{"formula": "CdHgSeTe(11-20) surface", "sg": "R3m, no. 160", "case": "slab thickness = 6.7 Å", "xc": "SevenNet-0 (machine-learned potential)", "γ_surf [J/m^2]": 0.16}
{"formula": "ramsdellite manganese dioxide(001) surface", "sg": "Pnma, no. 62", "case": "slab thickness = 6.9 Å", "xc": "PBEsol", "remark": "not the ground state", "γ_surf [J/m^2]": 0.71}
{"formula": "Zn4S2SeTe", "sg": "Pm, no. 6", "xc": "mBJ", "harmonic mean of the directional hole effective masses [m₀]": 0.428}
{"formula": "wurtzite indium phosphide(10-10) surface", "sg": "P63mc, no. 186", "case": "slab thickness = 3.6 Å", "xc": "HSE06@PBE", "computed direct gap E_g,dir [eV]": 2.328, "measured": "InP (P63mc): band gap 1.42 eV (nanostructure, 300 K, photoluminescence)"}
{"formula": "ε-indium monoselenide", "case": "freestanding sheet, 1L", "xc": "PET-OMat-S+D3(BJ) (machine-learned potential)", "cleavage energy [J/m^2]": 0.31}
{"formula": "yellow-phase cesium lead triiodide(010) surface", "case": "slab thickness = 4.8 Å", "xc": "PBEsol", "γ_surf [J/m^2]": 0.13}
{"formula": "SnSi3Ge4", "sg": "P3m1", "xc": "PBE", "cell parameter a [Å]": 4.058, "cell length c [Å]": 13.39}
{"formula": "PbGeSTe", "sg": "R3m, no. 160", "case": "In-for-Pb substitution (In_Pb), sublattice concentration 1/7", "xc": "PBEsol", "computed HOMO-LUMO gap [eV]": 0.000}
{"formula": "B3 zinc oxide(110) surface", "case": "slab thickness = 6.5 Å", "xc": "PBE", "E_vac − E_CBM [eV]": 4.65, "measured": "ZnO (P63mc): electron affinity 4.4 eV (approximate value)"}
{"formula": "ordered MoSe0.5Te1.5", "sg": "Pm, no. 6", "xc": "PET-MAD-S 1.6 (machine-learned potential)", "remark": "doubtful: it includes the strain energy of another functional's geometry", "formation energy [eV atom⁻¹]": -0.35}
{"formula": "PtCuSn2(010) surface", "sg": "Pnnm, no. 58", "case": "slab thickness = 7.0 Å", "xc": "PBEsol", "computed band gap [eV]": 0.00}
{"formula": "Ba2TiNbS6", "sg": "P-3m1", "xc": "LAK", "computed band gap [eV]": 0.00}
{"formula": "magnesium germanium arsenide (MgGeAs2)", "sg": "Pna21, no. 33", "case": "(010) facet, slab thickness = 4.2 Å", "xc": "SCAN", "VBM depth below vacuum [eV]": 5.61}
{"formula": "CuSnO2", "sg": "P4mm, no. 99", "case": "freestanding sheet, 1L", "xc": "LDA", "cleavage energy [J/m^2]": 0.24}
{"formula": "LaPd2Sb2", "sg": "P4/nmm", "case": "(100) surface, 9.3 Å film", "xc": "PBEsol", "electron work function [eV]": 4.15}
{"formula": "InGaTe5(100) surface", "sg": "I-4, no. 82", "case": "slab thickness = 4.0 Å", "xc": "PBE", "VBM depth below vacuum [eV]": 4.36}
{"formula": "ordered AlAs0.2Sb0.8", "sg": "Cm, no. 8", "xc": "PET-OMAD-S (machine-learned potential)", "volume [Å^3/atom]": 27.8}
{"formula": "rhombohedral bismuth(0001) surface", "case": "slab thickness = 3.9 Å", "xc": "LDA", "VBM depth below vacuum [eV]": 4.96}
{"formula": "titanium orthosilicate (TiSiO4)", "sg": "Cmmm, no. 65", "xc": "PBE", "formation energy [eV atom⁻¹]": -2.75}
{"formula": "zinc-blende HgSe", "sg": "F-43m", "xc": "Stillinger-Weber (force field)", "volume [Å^3/atom]": 28.2, "measured": "volume 27.98 Å³/atom (diffraction)"}
{"formula": "niobium diphosphide (NbP2)", "sg": "C2/m, no. 12", "case": "(100) facet, slab thickness = 11.6 Å", "xc": "r2SCAN", "electron work function [eV]": 3.71}
{"formula": "beta-Si3N4", "sg": "P63/m", "xc": "HSE06@PBE", "computed band gap [eV]": 5.71, "measured": "Si3N4 (amorphous): band gap 5.0 eV (298 K)"}
{"formula": "InAl3O6", "sg": "R3", "case": "neutral Al vacancy (site 2 of 3), 40-atom cell", "xc": "PBEsol", "mean outward NN displacement Δr around the defect [Å]": 0.172, "maximum host-atom displacement [Å]": 0.198}
{"formula": "CaTiO2Te(11-20) surface", "sg": "P3m1, no. 156", "case": "slab thickness = 7.3 Å", "xc": "PBE", "mean nearest-neighbour distance [Å]": 2.106, "slab thickness d between the centres of the outermost atoms [Å]": 6.850, "minimum atomic pair distance r_min [Å]": 1.817}